First-principles data

Task: estimate the hybrid DFT (HSE06) result for HfTaNbC3 (P4mm, #99).
Answer: density of states N(E) averaged over approximately EF ± 0.4 eV 0.243 states/eV per atom

Task: estimate the HSE12s result for GaSc3N3As (P3m1) (remark: doubtful: the cell is unstable against strain in DFT).
Answer: elastic stiffness coefficient c11 175.7 GPa, elastic stiffness coefficient c12 85.04 GPa, elastic stiffness coefficient c13 99.12 GPa, elastic stiffness coefficient c33 170.6 GPa and elastic stiffness coefficient c44 -34.53 GPa

Q: What does HSE06+D3(BJ) give for GdHBr2 (P63/mmc, #194)?
A: The electron band mass is 0.90 m0.

Q: What does hybrid DFT (HSE06) give for Ba2Cu2MnO2Se2 (I4/mmm, #139) (remark: doubtful)?
A: The calculated band gap Eg is 0.56 eV.

Task: estimate the r2SCAN+D3(BJ)-ATM result for K2PdO2 (Cmc21).
Answer: volume per atom 16.3 Å³/atom

Task: estimate the DFT (r2SCAN) result for Li2ZrGeN2O2 (Pmm2) (remark: doubtful).
Answer: directional harmonic mean hole mass ⟨1/mh*⟩⁻¹ 0.791 m0

Task: estimate the PET-MAD-S 1.6 (machine-learned potential) result for Cs2LiAlH6 (P-3m1, #164).
Answer: volume per atom 16.3 Å³/atom

Q: What does DFT (r2SCAN) give for TaGe (Fm-3m, #225)?
A: The volume per atom is 17.9 Å³/atom.

Task: estimate the DFT (LDA) result for Co2NiAl (P4/mmm, #123).
Answer: density of states N(E) averaged over approximately EF ± 0.2 eV 1.284 states/eV per atom, Fermi-surface average of vF 1.905 10⁵ m/s, spin polarization near the Fermi level -57.97 % and maximum atom-resolved spin moment 1.170 μ_B

Task: estimate the DFT (r2SCAN) result for HgSnSe (P3m1, #156).
Answer: formation energy from the elements -0.23 eV per atom

Task: estimate the DFT-PBEsol result for Ga3Pt2 (P-3m1, #164).
Answer: calculated band gap Eg 0.00 eV

Task: estimate the SOGGA result for V2IrC (R3m, #160).
Answer: calculated band gap Eg 0.00 eV

Task: estimate the DFT (r2SCAN) result for Ge5S4Te (R-3m, #166).
Answer: ρ 4.903 g/cm3, nearest-neighbor distance averaged over all atoms 2.739 Å, lattice constant a 3.906 Å, lattice constant c 47.60 Å and average of the 6 shortest interatomic distances from the Ge site 2.759 Å

Task: estimate the r2SCAN+D3(BJ)-ATM result for V3Nb3Pt2 (Pmm2, #25).
Answer: volume per atom 15.5 Å³/atom

Q: What does DFT (r2SCAN) give for CsK3H4 (I4/mmm, #139) ((001)-plane biaxial strain: +2.4%)?
A: The (001) out-of-plane strain is -0.738 %.

Task: estimate the optB88-vdW result for NbPt2 (Immm, #71).
Answer: density of states N(E) averaged over approximately EF ± 0.2 eV 0.574 states/eV per atom and Fermi-surface average of vF 5.989 10⁵ m/s

Q: What does DFT-PBEsol give for LaZr3 (P4/mmm, #123) (remark: without LO-TO splitting)?
A: The highest-frequency Γ mode without LO–TO splitting is 188 cm-1.

Task: estimate the TPSS result for YTi2Al4 (I4/mmm, #139).
Answer: volume per atom 18.2 Å³/atom

Task: estimate the mTASK result for Hg3NI3 (Pm).
Answer: electron band mass 0.16 m0

Task: estimate the PBEsol+DMFT result for Ti3SiC (Pm-3m).
Answer: largest screened d-shell local moment in the paramagnetic phase 0.188 μ_B, highest instantaneous on-site magnetic moment of the d electrons 1.610 μ_B and m*/m_band 1.194

Task: estimate the DFT (r2SCAN) result for Fe2Co3Si (P-3m1).
Answer: volume per atom 11.2 Å³/atom

Q: What does HSEsol give for SiGe4C (P3m1, #156)?
A: The density of states N(E) averaged over approximately EF ± 0.2 eV is 0.056 states/eV per atom, the isotropic shear modulus μ (Hill approximation) is 63.93 GPa, the polycrystalline Young's modulus (Hill) is 157.9 GPa, the elastic stiffness coefficient c11 is 177.3 GPa, the elastic stiffness coefficient c12 is 59.70 GPa and the elastic stiffness coefficient c13 is 45.96 GPa.

Q: What does HISS give for FeIr2Cd3 (P4/mmm, #123) (remark: not the ground state)?
A: The net magnetic moment μ is 0.58 μB/atom.

Q: What does DFT (r2SCAN) give for KICl2 (P63/mmc) (remark: without LO-TO splitting)?
A: The highest-frequency Γ mode without LO–TO splitting is 281 cm-1.

Task: estimate the MACE-MPA-0 (machine-learned potential) result for TiNb2Ru5Al2 (P4/mmm).
Answer: B0 216 GPa

Task: estimate the HISS result for CuAu-ordered CuInS2 (P-4m2) (-0.5% biaxial strain in the (001) plane).
Answer: calculated smallest direct gap 1.836 eV, strain energy 0.296 meV atom⁻¹ and average in-plane stress (tensile positive) -0.447 GPa
Experiment gives unstrained CuInS2 (chalcopyrite, I-42d) a band gap of 1.53 eV (300 K).

Q: What does DFT (r2SCAN) give for ZnRhF6 (R-3)?
A: The ρ is 4.794 g/cm3, the nearest-neighbor distance averaged over all atoms is 1.931 Å, the lattice constant a is 4.979 Å, the lattice constant c is 13.66 Å and the average of the 6 shortest interatomic distances from the Zn site is 2.015 Å.

Task: estimate the DFT (r2SCAN) result for W4Si7Ge (Imm2, #44).
Answer: ρ 10.21 g/cm3, nearest-neighbor distance averaged over all atoms 2.583 Å, lattice constant a 4.563 Å, lattice parameter b 9.128 Å, lattice constant c 7.848 Å and average distance d_avg from Si to the 10 nearest atoms 2.626 Å

Task: estimate the DFT (r2SCAN) result for AgZnSH (R-3m, #166).
Answer: lowest zone-center optical phonon frequency (negative if imaginary) -73.81 cm-1, ⟨ε∞⟩ 7.090, mean long-wavelength refractive index 2.663 and Δn (ne − no) 0.044

Task: estimate the r2SCAN+D4 result for La2Ag2O5 (C2/m) (-3% biaxial strain in the (100) plane).
Answer: volume per atom 14.5 Å³/atom

Q: What does DFT-PBEsol give for Mg4TaNbN6 (C2)?
A: The lowest zone-center optical phonon frequency (negative if imaginary) is 131.0 cm-1, the ⟨ε∞⟩ is 6.487 and the mean long-wavelength refractive index is 2.547.

Task: estimate the DFT (LDA) result for CrAu4 (C2/m, #12) ((001) biaxial strain, ε∥ = +4.5%, ε⊥ = 0).
Answer: density of states N(E) averaged over approximately EF ± 0.4 eV 0.535 states/eV per atom and maximum atom-resolved spin moment 3.530 μ_B
Measurements on unstrained CrAu4 (Au4X structure, I4/m) find an ordered moment of 3.2 μB (for Cr, literature magnetic measurement).